Computed values

| compound | symmetry | case | functional | remark | computed Eg [eV] | expt. |
|---|---|---|---|---|---|---|
| tetragonal PbTiO3 | P4mm | +2% biaxial strain in the (100) plane | HISS | - | 3.71 | - |
| In2Al3Sb5 | R-3m | - | DFT (PBEsol) | - | 0.00 | - |
| Sc2LaSi6 | #191 | - | OFR2 | - | 0.00 | - |
| TeSe3O8 | #6 | - | r2SCAN+D3(BJ) | - | 3.92 | - |
| magnesium pyrovanadate (Mg2V2O7) | #2 | -0.8% uniaxial strain along [100] | DFT-LDA | - | 2.71 | - |
| LaLuPt2 | #38 | - | HISS | - | 0.00 | - |
| ScZrSi2As2 | P4mm | - | HSE12s | - | 0.00 | - |
| GeSi3 | #12 | - | HSE06 hybrid DFT | - | 1.07 | - |
| Al3PAs2 | #44 | - | r2SCAN0 | - | 2.98 | - |
| ScGa2AlN4 | #25 | +1% uniaxial strain along [100] | HSE06 hybrid DFT | - | 3.76 | - |
| sodium azide (NaN3) | #140 | - | DFT-LDA | - | 3.60 | - |
| LiCa2PSe | #123 | -3% biaxial strain in the (001) plane | HSE06 hybrid DFT | - | 2.08 | - |
| LaTi2InC | P4/mmm | - | r2SCAN meta-GGA | - | 0.00 | - |
| Ga3BP4 | #160 | - | DD-r2SCANH | - | 1.57 | - |
| ScIn2AlN4 | #166 | +2.4% biaxial strain in the (0001) plane | HSE06 hybrid DFT | - | 2.68 | - |
| CsCl-type TiRu | - | +2.25% shear strain between [001] and [110] | LAK | - | 0.00 | unstrained TiRu (B2, Pm-3m): band gap 0 eV (a metal, no gap) |
| RaAuSF | P4/nmm | on the lattice of RaAgSF | HSE06 hybrid DFT | - | 1.21 | - |
| ZrC2 | #191 | on the lattice of ZrB2 | N12-SX | - | 0.00 | - |
| BeCaSnSiP4 | #82 | - | HISS | - | 2.12 | - |
| RbAlSi | #187 | on the lattice of CsAlSi | AM05 | - | 0.18 | - |
| LiSrP | #187 | +2.4% biaxial strain in the (11-20) plane | DFT-LDA | - | 0.58 | - |
| aluminium antimonide (AlSb) | - | - | LC-ωPBE | - | 5.67 | band gap 1.6 eV (sphalerite, 298 K) |
| SrMgO2 | #129 | - | GW (G0W0@r2SCAN) | - | 5.43 | - |
| Pb2Hg3Te5 | I-4m2 | on the lattice of Cd2Hg3Te5 | HSE06 hybrid DFT | - | 0.80 | - |
| rutile tin(IV) oxide | - | +1% biaxial strain in the (100) plane | DFT-LDA | - | 0.56 | unstrained SnO2 (rutile, P42/mnm): band gap 3.7 eV (0 K) |
| NbVP | #189 | - | r2SCAN meta-GGA | - | 0.00 | - |
| tungsten diphosphide (WP2) | #12 | +1.5% biaxial strain in the (100) plane | r2SCAN+SOC | - | 0.00 | unstrained WP2 (Cmc21): band gap 0 eV (a metal, no gap) |
| Zn3Al | #2 | - | vdW-DF-cx | doubtful: it relaxed to a cell whose proportions differ from the given one's by over 8% | 0.00 | - |
| SnGeSi4 | #119 | +2.4% shear strain between [110] and [001] | PBE0 | - | 1.48 | - |
| Pd3B2 | R-3c | - | HSE06 hybrid DFT | - | 0.00 | - |
| NaCd2AlS4 | #121 | - | DSH | - | 3.84 | - |
| Ta2W2Mo | #107 | - | HSE06 hybrid DFT | - | 0.00 | - |